Simulation summary

[DFT (PBEsol)] trigonal Al2EuGe2 (space group P-3m1): average volume per atom = 21.3 Å³ per atom [experiment: volume 22.51 Å³/atom (293 K, diffraction)]
[DFT-LDA] trigonal CdAg3RbC6N6 (space group P312), neutral cadmium-on-silver antisite defect, supercell of 34 atoms: computed largest eigenvalue gap in the neighborhood of the Fermi level = 1.787 eV, computed electronic gap between occupied and empty levels = 0.000 eV
[DFT-LDA] In2Ga2Al3Sb7 (space group P1), As substituting for Sb (site 3 of 7), 1 in 14 (remark: doubtful: it includes the strain energy of another functional's geometry): ΔE_sub = -0.22 eV
[r2SCAN meta-GGA] TaNb4CN4 (space group I4mm), neutral N vacancy (site 3 of 4), 50-atom cell (remark: doubtful: the average over energy may be far from the value at the Fermi level itself, and can even change the other way): density of states N(E) averaged over approximately EF ± 0.4 eV = 0.348 states/eV per atom